- orthorhombic HfPt (Pmma): TM V/N 17.8 Å^3/atom [observed: HfPt (Pm-3m): volume = 16.85 Å³/atom (diffraction)]
- monoclinic yttrium disilicide (YSi₂) (C2/m): HSE06 V/N 19.6 Å^3/atom [observed: YSi2 (P6/mmm): volume = 17.53 Å³/atom (diffraction)]
- Mg2ZnS2Te (Cmc21): PBEsol V/N 24.3 Å^3/atom
- WS2 (P-6m2): HSE06+D3 V/N 18.4 Å^3/atom [observed: WS2 (R3m): volume = 17.74 Å³/atom (diffraction)]
- cubic Sr₃MgO₄ (Pm-3m): PBEsol V/N 15.5 Å^3/atom
- InPSTe2 (Imm2), at 1 GPa: PBEsol (remark: doubtful: it relaxed to a cell whose proportions differ from the given one's by over 8%) V/N 24.4 Å^3/atom
- hexagonal krypton (Kr) (P6₃/mmc): vdW-DF3-opt1 V/N 42.3 Å^3/atom
- ZrTiAs2Se2 (Imm2): PET-OMAD-S (machine-learned potential) V/N 18.8 Å^3/atom
- h-zirconium ruthenium phosphide (P-62m), under biaxial strain of +1% in the (11-20) plane: PET-OMAD-S (machine-learned potential) V/N 15.1 Å^3/atom
- Sc2C (P-3m1): r2SCAN V/N 18.0 Å^3/atom
- AgAu3Hg4S4 (P-1), -1.5% biaxial strain in the (100) plane: HSE06 V/N 25.7 Å^3/atom
- hexagonal SrAg₄Zn (P-6m2): SevenNet-0 (machine-learned potential) V/N 22.0 Å^3/atom
- trigonal barium disilicide (P-3m1): PBEsol V/N 24.4 Å^3/atom [observed: volume = 25.20 Å³/atom (diffraction)]
- W2MoSe6 (P-6m2), +0.75% biaxial strain in the (0001) plane: HSE06+D3 V/N 21.0 Å^3/atom
- orthorhombic LaPS (Pnma), ε_[100] = +3%, uniaxial: PET-MAD-S 1.6 (machine-learned potential) V/N 24.0 Å^3/atom
- CdCuTiSe4 (I-4): LDA V/N 23.2 Å^3/atom